| Crystal | Space group | System | Theory | Remark | Result | observed |
|---|---|---|---|---|---|---|
| Pd₃TiCa₂Sb₄ | C222 | P_Sb defect (site 1 of 3), 1 of 12 replaced | PBEsol | - | N(E) within ~0.4 eV of EF 0.492 states/eV per atom; spin polarization P close to the Fermi level 1.65 % | - |
| Ba2LuTaO6 | Fm-3m | Y substituting for Ba, 1 in 8 | r²SCAN+SOC | - | substitution energy E_sub 1.82 eV | - |
| Al₆PtSr | P4/mmm | Pd_Pt defect, 1 of 4 replaced | PET-OMat-S (machine-learned potential) | - | substitution energy E_sub 0.72 eV | - |
| TiHfN₂(101̄0) surface | P3̄m1 | 3.6 Å thick | r2SCAN | - | N(E) within ~0.2 eV of EF 0.507 states/eV per atom | - |
| 8H-cadmium diiodide | P3m1 | S_I defect (site 2 of 8), 1 of 24 replaced | LDA | - | total spin magnetic moment of the cell 1 μB; largest atomic spin magnetic moment 0.672 μB | - |
| AlCu₃ | P3m1 | - | EAM (force field) | - | atomic volume 12.3 Å³/atom | - |
| Th₂N₂Se(112̄0) surface | P3̄m1 | 4.0 Å thick | HISS | - | calculated minimum direct energy gap 2.667 eV | - |
| Mo₄S₇Te | P3m1 | V_Mo× defect (site 4 of 4), supercell size: 36 atoms | r²SCAN+D3(BJ) | - | mean radial displacement of the defect's first coordination shell (positive outward) -0.008 Å; largest atomic shift in the host crystal 0.211 Å | - |
| KTlInF7 | Amm2 | - | PBEsol | doubtful | reciprocal of the direction-averaged inverse hole effective mass 2.941 m_0 | - |
| Cs₄Cl₃Br(100) surface | I4/mmm | 7.0 Å thick | HLE17 | - | E_vac − E_VBM 6.80 eV | - |
| molybdenum(IV) telluride (MoTe₂) | P6̄m2 | 2D sheet, 2 ML | HSE06 | - | electron affinity 3.69 eV | MoTe2 (P63/mmc): electron affinity 4.14 eV (film, 5.6 nm, UPS valence edge combined with the Tauc gap) |
| NiZrSi₂ | Cmcm | Al_Ni defect, 1 of 8 replaced | PBEsol | doubtful: it relaxed to a cell whose proportions differ from the given one's by over 8% | substitution energy E_sub 3.25 eV | - |